First-principles data

When KInSe (potassium indium selenide) (Cmcm) is calculated with HSE06 hybrid DFT (remark: without LO-TO splitting), the top zone-centre optical mode is 161 cm-1.
When H₅NBr₂ (Imm2) (in the unit cell of H₅NCl₂) is calculated with r2SCAN+D3(BJ) (remark: without LO-TO splitting), the top zone-centre optical mode is 3303 cm-1.
We ran HSE06 hybrid DFT on the Mo-Pt compound MoPt₄ (I4/m) (remark: without LO-TO splitting) and found that its top zone-centre optical mode is 177 cm-1.
We ran rVV10 on BN (boron nitride) (P-6m2) (+1.5% [0001] uniaxial strain) (remark: without LO-TO splitting) and found that its top zone-centre optical mode is 1328 cm-1. When unstrained BN (hexagonal, AA' stacking, P63/mmc) is measured, the highest zone-centre phonon is 1367 cm⁻¹ (infrared spectroscopy).
We ran EAM (force field) on the Ti-Ag compound TiAg (P4/mmm) (remark: without LO-TO splitting) and found that its top zone-centre optical mode is 230 cm-1.
When Ru2CuAl3 (Cmmm) (on the lattice of Ru2AuAl3) is calculated with HSE06 hybrid DFT (remark: without LO-TO splitting), the top zone-centre optical mode is 362 cm-1.
We ran HSE06 hybrid DFT on the Y-Nb-Al compound YNbAl₄ (F-43m) (remark: without LO-TO splitting) and found that its top zone-centre optical mode is 471 cm-1.
When Ti₃PbB (titanium lead boride) (Pm-3m) is calculated with DFT (PBEsol) (remark: without LO-TO splitting), the top zone-centre optical mode is 666 cm-1.
We ran DFT (PBEsol) on the Hf-Mo compound Hf₄Mo (I4/m) (remark: without LO-TO splitting) and found that its top zone-centre optical mode is 191 cm-1.
We ran SevenNet-l3i5 (machine-learned potential) on V2Ga3 (C2/m) (on the lattice of V2Al3) (remark: doubtful: it relaxed to a cell whose proportions differ from the given one's by over 8%; without LO-TO splitting) and found that its top zone-centre optical mode is 273 cm-1.
When Ti2CO (P4/mmm) is calculated with DFT (PBEsol) (remark: without LO-TO splitting), the top zone-centre optical mode is 595 cm-1.
We ran HSE06 hybrid DFT on ZnTiGa2 (P4/mmm) (remark: without LO-TO splitting) and found that its top zone-centre optical mode is 273 cm-1.